Mg2Cd4Se5S in P1, No. 1, fixed Mg2Hg4Se5S cell; r2SCANh; calculated band gap Eg: 2.2 eV
beta-Ga2Se3; GLLB-SC; calculated band gap Eg: 2.3 eV; vs expt.: band gap = 2.28 eV (optical absorption edge)
Ba2Au5Sb2As in P-4m2, No. 115; DFT (r2SCAN); calculated band gap Eg: 0.0 eV
ZrW3Si2 in Fmm2, No. 42; DFT-PBEsol; calculated band gap Eg: 0.0 eV
Sc2Al3BN6 in R3, No. 146; DFT-PBEsol; calculated band gap Eg: 3.1 eV
CsSbF4 in C2, No. 5; DSH; calculated band gap Eg: 8.0 eV
CsBiSe2 in R3m, No. 160; B3PW91; calculated band gap Eg: 2.0 eV
HfAl3C2N2 in C2/m, No. 12, fixed HfMo3C2N2 cell; hybrid DFT (HSE06); calculated band gap Eg: 0.0 eV
Al4PAsSb2 in Cm, No. 8; GW (G0W0@r2SCAN); calculated band gap Eg: 1.6 eV
VSnPtS6 in Cm; PBEsol+DMFT; calculated band gap Eg: 0.0 eV
Rb2CuCl3 in I4/mmm; hybrid DFT (HSE06); calculated band gap Eg: 3.1 eV
C4H5N3Se in P-1, at 3 GPa; HSE06+D3; calculated band gap Eg: 4.3 eV